Calculated properties

crystal	symmetry	case	theory	theoretical band gap E_g [eV]	measured
HfZrAuAg	P4mm	(110) surface, 7.3 Å film	hybrid DFT (HSE06)	0.0	-
(10-10)-oriented hexagonal barium iridium trioxide surface	P63mc	t_film = 4.9 Å	hybrid DFT (HSE06)	0.0	bulk BaIrO3 (9R, C2/m): optical gap 0.15 eV (single crystal, approximate, gap opening below the 180 K magnetic transition)
monoclinic Cd3Mg4Te8Zn	C2	-	M05	3.5	-
triclinic I2S2Zr	P-1	-	PBE0	2.9	-
Mg5Zn	P-6m2	(11-20) surface, 7.8 Å film	DFT (r2SCAN)	0.0	-
(101)-oriented tetragonal BrSbSr2 surface	I41/amd	t_film = 11.6 Å	HISS+SOC	1.9	-
LaCo2Zn5	-	(010) film, about 7 Å thick (on the ordered crystal's own axes), with Ag for the outermost Zn	HSEsol	0.0	-
orthorhombic germanous oxide	Imm2	-	r2SCAN+rVV10	2.6	-
KIn2ClBr2	I4/mmm	-	DFT (PBEsol)	1.3	-
(100)-oriented tetragonal BNbV surface	I4/mmm	t_film = 4.9 Å	hybrid DFT (HSE06)	0.0	-
(110)-oriented tetragonal Ir4MgSc5 surface	P4/mmm	t_film = 4.4 Å	DFT (r2SCAN)	0.0	-
(010)-oriented orthorhombic Ru2Si surface	Pnma	t_film = 8.0 Å	hybrid DFT (HSE06)	0.0	-
tetragonal Ag2BaF12	P-4m2	-	MN12-SX	4.1	-
triclinic B4S4Se3Te	P1	-	DFT-LDA	1.1	-
trigonal CCrNW	P3m1	-	hybrid DFT (HSE06)	0.0	-
CsF6Pt	-	(11-20)-oriented film, around 8 Å in thickness, indices relative to the ordered structure's axes, outermost F exchanged for Br	HISS+SOC	0.0	-
(100)-oriented monoclinic FSeZn surface	C2	t_film = 17.0 Å	hybrid DFT (HSE06)	2.3	-
(11-20)-oriented hexagonal disodium diselenide surface	P63/mmc	t_film = 9.3 Å	hybrid DFT (HSE06)	1.7	-
(010)-oriented orthorhombic titanium monosilicide surface	Cmcm	t_film = 18.6 Å	HSE12s	0.0	bulk TiSi (Pnma): band gap 0 eV (metallic, no gap)
monoclinic H2LiN	C2/c	-	HISS	4.9	-
Cs2TeCl4Br2	I4/mmm	(100) surface, 7.5 Å film	hybrid DFT (HSE06)	3.4	-
hexagonal AsHf2P	P63/mmc	-	r2SCAN-L	0.0	-
orthorhombic elemental selenium	Cmcm	-	HSEsol	0.0	Se (hexagonal selenium, P3121): band gap 1.8 eV (quoted experimental value)
(11-20)-oriented trigonal AuMgP surface	P3m1	t_film = 4.1 Å	DFT (PBEsol)	1.0	-
Y5NiAu4	P4/mmm	(101) surface, 6.9 Å film	hybrid DFT (HSE06)	0.0	-
Mo2SiGe3	Cm	(010) surface, 6.5 Å film	hybrid DFT (HSE06)	0.0	-
(110)-oriented tetragonal Au3MgZr2 surface	P4/mmm	t_film = 8.7 Å	hybrid DFT (HSE06)	0.0	-
VAs4	C2/c	-	v2-sregTM	0.0	-
Pd6Ge2S	P-62m	(10-10) surface, 6.0 Å film	r2SCAN+SOC	0.0	-
(10-10)-oriented trigonal HfN2Ta surface	P-3m1	t_film = 7.7 Å	hybrid DFT (HSE06)	0.0	-
Mn2IrCo2AuAl2	P-4m2	-	PBEsol+DMFT	0.0	-
monoclinic CrRhTa4	P2/m	-	hybrid DFT (HSE06)	0.0	-